| crystal | space group | case | functional | remark | result | measured |
|---|---|---|---|---|---|---|
| GdNbO4 | I41/a | - | HSEsol | - | net magnetic moment 1.17 μB per atom | - |
| TaMoS4 | Pmma | sheet, 3 layers | r2SCAN | - | density of states within about 0.2 eV of the Fermi level 0.412 states/eV per atom | - |
| CrMo2CN2 | P-6m2 | Se substituting for N, 1 in 8 | r2SCAN | - | mean distance from the doped site to its 6 nearest neighbours 2.410 Å | - |
| Au4GaSnSb2 | I4/mmm | neutral Sb vacancy, 32-atom cell | r2SCAN | - | mean outward shift of the defect site's first shell of neighbours -0.496 Å; largest shift of a host atom 1.205 Å | - |
| NiCu4Al2 | R3m | - | PBEsol | - | density of states within about 0.2 eV of the Fermi level 0.398 states/eV per atom | - |
| Si8C7Ge | Amm2, No. 38 | neutral carbon vacancy (site 4 of 4), 32-atom supercell | CAM-B3LYP | doubtful | theoretical gap between filled and empty levels 0.000 eV | - |
| Cu2SbPS6 | Cm, No. 8 | - | PBEsol | doubtful: the gap is so narrow that the bands may be inverted | mean electron effective mass 1.10 electron masses | - |
| Zn4Ag3Rh | P4/mmm, No. 123 | neutral zinc antisite on the silver site (14-fold site), 32-atom supercell, referenced to the pure elements | r2SCAN | - | formation energy 0.05 eV | - |
| RhSbSe4 | C2/m | sheet, 1 layer | N12 | - | electron affinity 4.50 eV | - |
| WNb2HfN4 | P-6m2, No. 187 | neutral tungsten vacancy, 32-atom supercell | HSE06 | - | density of states within about 0.4 eV of the Fermi level 0.220 states/eV per atom | - |
| X2-scandium oxyorthosilicate | C2/c, No. 15 | neutral native silicon interstitial, 32-atom supercell, referenced to the pure elements | PET-OMAD-S (machine-learned potential) | - | formation energy 4.89 eV | - |
| B1 uranium arsenide | - | - | MVS | - | density of states within about 0.2 eV of the Fermi level 1.048 states/eV per atom; mean Fermi velocity 1.971 10⁵ m/s; spin polarisation near the Fermi level 78.54 %; largest spin moment on one atom 2.624 μB | ordered moment 2.2 μB (for U) |
| Al6Rh2NiCo2Ru | Pmm2, No. 25 | - | PBEsol+DMFT | - | largest lasting moment of a d shell in the paramagnet 0.162 μB; largest instantaneous moment of a d shell 1.356 μB; mass enhancement of the quasiparticles 1.254 | - |
| Ga4Pt13Y6 | Im-3m, No. 229 | nickel substitutional on platinum (next to 6 Y), site fraction 1/26 | r2SCAN | - | lattice constant a 9.485 Å; mean distance from the doped site to its 6 nearest neighbours 2.816 Å; change in volume per atom -0.370 % | - |
| AuPtCaSr | - | (110)-cut slab, roughly 8 Å in thickness, outermost Au sites occupied by Ag | r2SCAN | doubtful: the k-mesh, or the interpolation on it, may be too coarse | work function 2.82 eV | - |
| AcHO2 | P2_1/m, No. 11 | (100) surface plane, film thickness 13.0 Å | r2SCAN+D3(BJ)-ATM | - | electron affinity 1.14 eV | - |